DFT results

the Ba-Zn-Bi compound BaZn2Bi2 (I4/mmm, #139) was studied in HSE06, where its calculated band gap equals 0.00 eV.
HfPdPtAl (F-43m) was studied in HISS, where its calculated band gap equals 0.00 eV.
As4 Te5 (P21/m, #11) (P = 2 GPa) was studied in LDA, where its calculated band gap equals 0.35 eV.
Within r2SCANh, strontium copper fluoride (SrCuF4) (I4/mcm, #140) is found to have a calculated band gap of 4.12 eV.
Within WC, the Nb-W-Co compound Nb5W4Co (P4/mmm, #123) (+3% biaxial strain parallel to (100)) (remark: not the ground state; doubtful) is found to have a calculated band gap of 0.00 eV.
strontium calcium zinc phosphide (SrCaZnP2) (Cmc21, #36) (-1% biaxial strain parallel to (001)) was studied in r²SCAN, where its calculated band gap equals 1.17 eV.
Ba2MgF6 (I4/mmm) was studied in v2-sregTM, where its calculated band gap equals 7.01 eV.
Within GW (G0W0 from r2SCAN), Nb2MoO8 (Cmm2) (at 5 GPa) is found to have a calculated band gap of 2.46 eV.
N1 Pu1 Te1 (P4/nmm, #129) (+3% biaxial strain parallel to (001)) was studied in HSE12, where its calculated band gap equals 0.00 eV.
Within GGA-PBEsol, the Fe-Ni-Cu compound FeNi9Cu2 (P4/mmm, #123) (+1.2% [001] uniaxial strain) is found to have a calculated band gap of 0.00 eV.
the Mn-Co-Zn compound MnCoZn2 (I4/mmm, #139) (P = 3 GPa) was studied in PBEsol+SOC, where its calculated band gap equals 0.00 eV.
Within B1WC, ordered Cd0.6Hg0.4S (Imm2, #44) (+1.5% biaxial strain parallel to (001)) is found to have a calculated band gap of 1.10 eV.
the La-Ag-Au compound La4Ag3Au (P4/mmm, #123) (P = 2 GPa) was studied in HSE06, where its calculated band gap equals 0.00 eV.
lutetium scandium telluride (LuScTe2) (P-3m1, #164) was studied in HSE06, where its calculated band gap equals 0.00 eV.
double perovskite Sr2YSbO6 (P = 8 GPa) was studied in r²SCAN, where its calculated band gap equals 5.22 eV.
Within SCAN, the Fe-Sn compound Fe5Sn (P-3m1, #164) is found to have a calculated band gap of 0.00 eV.
Within MS1, ordered Sn0.5Si0.5P (I-42d, #122) is found to have a calculated band gap of 0.00 eV.
the Ti-Pd-In compound TiPd2In (P4/mmm, #123) was studied in HSE06, where its calculated band gap equals 0.00 eV.
Within HSE06+D3, C6H18Si2S (C2/c, #15) is found to have a calculated band gap of 5.94 eV.
tantalum iron arsenide (TaFeAs) (P-62m, #189) was studied in HSE06 (remark: doubtful: it relaxed to a cell whose proportions differ from the given one's by over 8%), where its calculated band gap equals 0.00 eV.
Within r2SCAN+rVV10, the Pt-Mn compound Pt3Mn4 (R3, #146) (remark: not the ground state) is found to have a calculated band gap of 0.00 eV.
titanium oxide (Ti4O5) (I4/m, #87) (+1% biaxial strain parallel to (001)) was studied in HSE06, where its calculated band gap equals 0.00 eV.
Within HSE06, strontium molybdenum oxide (Sr3MoO6) (C2/m, #12) (P = 5 GPa) is found to have a calculated band gap of 3.71 eV.
CsRbAgBi (P21/m) was studied in HSE06, where its calculated band gap equals 1.26 eV.
Within HSE06, copper silver bismuth fluoride (CuAgBiF8) (Cm, #8) (-0.75% [100] uniaxial strain) is found to have a calculated band gap of 1.50 eV.
Within GW (G0W0 from PBEsol), Cs2AuSb (Cmcm) is found to have a calculated band gap of 1.85 eV.
As1 In4 N2 Sb1 (Pmm2, #25) was studied in r²SCAN, where its calculated band gap equals 0.00 eV.
Within r²SCAN, CoPt3Ni2Si3 (Imm2) is found to have a calculated band gap of 0.00 eV.
Ga3 In5 S1 Se7 (P3m1, #156) (+1.6% biaxial strain parallel to (0001)) was studied in HSE06+D3, where its calculated band gap equals 1.03 eV.
naphthalene (C10H8) was studied in SCC-DFTB+LJ (tight binding), where its calculated band gap equals 3.50 eV. Experiment gives it a band gap of 5.0 eV (lower end of the quoted range of measured gaps).
Within LAK, G-phase MnAl12 (P = 5 GPa) is found to have a calculated band gap of 0.00 eV.
Within r2SCAN-L, the Re-Fe-Pt-Pd compound Re4Fe2PtPd3 (P4mm, #99) is found to have a calculated band gap of 0.00 eV.